crystal & space group & functional & calculated band gap E_g [eV] & expt. \\
\hline
Li2TaNbRu2Si2 & P-4m2 & DFT-HSE06 & 0.9 & - \\
triclinic cesium thallium cobalt chloride (CsTlCo2Cl8) & P-1 & DFT-HSE06 & 2.0 & - \\
YAu6Zn6 & P6/mmm & DFT-r2SCAN & 0.0 & - \\
C5H11KO8S & P21 & DFT-HSE06 & 7.2 & - \\
tetragonal silver tungsten sulfide (Ag2WS4) & P-42m & DFT-HSE06 & 1.9 & - \\
tetragonal barium bismuth selenide (Ba4BiSe2) & I41/amd & r2SCAN+rVV10 & 0.0 & - \\
rhombohedral Ti2V3Co intermetallic & R-3m & DFT-r2SCAN & 0.0 & - \\
monoclinic NaYb(SO4)F & C2/c & DFT-HSE06 & 1.9 & - \\
triclinic RbTaH2Cl8 & P-1 & DFT-HSE06 & 4.0 & - \\
monoclinic magnesium zirconium selenide (MgZr2Se4) & P2/m & DFT-HSE06 & 0.0 & - \\
K3Na2TeO6 & C2/m & DFT-HSE06 & 0.7 & - \\
spinel Rb2Hg(CN)4 & - & r2SCAN+rVV10 & 6.3 & - \\
hexagonal rubidium phosphide (Rb3P) & P63/mmc & DFT-HSE06 & 0.5 & - \\
FeNbO4 & I-4m2 & DFT-HSE06 & 2.8 & FeNbO4 (alloy, Pbcn): band gap = 2.08 eV (photoelectrochemical spectral response) \\
trigonal potassium lithium rhenium bromide (KLiReBr6) & P-31c & DFT-HSE06 & 2.9 & - \\
tetragonal NbP2S8 & P-4n2 & DFT-HSE06 & 2.5 & - \\